Computed values

hafnium zirconium sulfide (HfZrS₆), freestanding sheet; r2SCAN+rVV10; electron affinity: 4.8 eV
γ-indium(II) selenide, freestanding sheet, 2 layers; HSE06@PBE; electron affinity: 4.4 eV [measured: InSe (layered, R3m): electron affinity = 4.45 eV (few layers)]
BiAsSeTe₂ (R3m), freestanding sheet, 2 layers; HSE06@PBE (remark: doubtful); electron affinity: 4.4 eV
PbTe (Fm-3m), (110) surface, 13.5 Å film; DFT (PBE); electron affinity: 3.9 eV [measured: PbTe (Fm-3m): electron affinity = 4.7 eV]